2H-silicon, under biaxial strain of +1% in the (10-10) plane
functional: spline MEAM (force field)
remark: without LO-TO splitting
highest Γ-point phonon frequency: 487 cm-1
observed: unstrained Si (4-layer polytype, P63/mmc): highest zone-centre phonon 516 cm⁻¹ (powder, Raman at room temperature)

ordered ZrSi0.5Ge0.5 [C2/m, no. 12]
functional: r2SCAN
cell volume per atom: 18.8 Å³/atom

wurtzite zinc sulphide, under biaxial strain of +1% in the (0001) plane
functional: PBEsol+D3(BJ)
computed smallest direct gap: 2.052 eV
observed: unstrained ZnS (2H, P63mc): band gap 3.91 eV (2 K, gap at Gamma)

InAlN2 [P3m1]
functional: HSEsol
computed Eg: 1.90 eV
observed: Al0.5In0.5N (alloy, wurtzite, P63mc): optical gap 2.56 eV (film, sputtered on sapphire, degenerate n-type 10^20-10^21 cm-3, Burstein-Moss shifted)

GeBi3SbTe7 [P3m1, no. 156], external pressure of 2 GPa
functional: LDA
remark: doubtful: the gap is so narrow that the bands may be inverted
orientationally averaged effective hole mass (harmonic average): 0.038 mₑ

K3LaCl6 [Fm-3m, no. 225]
functional: r2SCAN
E_form: -2.34 eV atom⁻¹

HfGeO4 (hafnium germanate) [Cmmm, no. 65], under biaxial strain of -2.4% in the (010) plane
functional: PBEsol
computed smallest direct gap: 1.898 eV

Zr3Mn [P4/mmm, no. 123]
functional: PBE
cell volume per atom: 19.6 Å³/atom

Fe2CoPt5 [P4/mmm, no. 123]
functional: PET-OMat-S (machine-learned potential)
c44: 115.0 GPa

zincblende indium phosphide [F-43m, no. 216]
functional: PBEsol
remark: doubtful
one-third of the trace of the high-frequency dielectric tensor: 12.30
orientationally averaged refractive index in the long-wavelength limit: 3.507
observed: electronic permittivity 9.61 (300 K), refractive index 3.1

Ba2GaPO6 [Pmm2, no. 25]
functional: HSE06
computed smallest direct gap: 3.027 eV

Si6C5Ge [Cm, no. 8], external pressure of 12 GPa
functional: PBE
DOS near EF (about ±0.4 eV): 0.089 states/eV per atom

CaCN2 (calcium cyanamide) [R-3m, no. 166], uniaxial strain ∥ [11-20]: +2.4%
functional: SCAN
cell volume per atom: 14.5 Å³/atom
observed: unstrained CaCN2 (R-3m): volume 14.54 Å³/atom (diffraction)

m-hafnia, under biaxial strain of -1.2% in the (001) plane
functional: PBEsol
average of the two in-plane principal stresses (tension taken as positive): -5.427 GPa

ordered W0.5Mo0.5Te2, free-standing 2D crystal
functional: HSE06
computed Eg: 1.62 eV

GaTaC2 [R3m, no. 160]
functional: LDA
computed Eg: 0.58 eV

Ba3Nb2SnO9 [Cmmm]
functional: SevenNet-l3i5 (machine-learned potential)
remark: without LO-TO splitting
highest Γ-point phonon frequency: 572 cm-1

ordered Sn0.5Si0.5O2 [P21212, no. 18]
functional: MACE-MPA-0 (machine-learned potential)
remark: without LO-TO splitting
highest Γ-point phonon frequency: 776 cm-1

Ti2Zn [I4/mmm, no. 139], lattice parameters set to Hf2Zn values
functional: PBEsol
DOS near EF (about ±0.2 eV): 1.014 states/eV per atom
mean carrier speed at the Fermi energy: 2.563 10⁵ m/s

Mo2Ni3P [P63/mmc, no. 194], under biaxial strain of -1.5% in the (10-10) plane
functional: LDA
DOS near EF (about ±0.4 eV): 0.825 states/eV per atom

Cr3SnN [R-3m, no. 166]
functional: PBE
a-axis lattice constant: 5.593 Å
lattice parameter c: 6.865 Å
mass per unit volume: 7.734 g/cm^3
average nearest-neighbor distance: 2.142 Å
d_min(Cr–first shell): 1.979 Å
maximum distance from Cr to its first-shell neighbors: 1.979 Å

Ga4SiO8 [C2/m, no. 12], external pressure of 1.5 GPa
functional: PBEsol
cell volume per atom: 10.5 Å³/atom

ordered Al0.75In0.25P [Amm2, no. 38]
functional: AM05
cell volume per atom: 21.9 Å³/atom

Fe2CoNi5 [Pmmm, no. 47], under biaxial strain of -2.4% in the (100) plane
functional: r2SCAN
DOS near EF (about ±0.2 eV): 0.404 states/eV per atom
spin polarization near EF: -39.13 %
maximum site-projected spin moment: 3.051 Bohr magnetons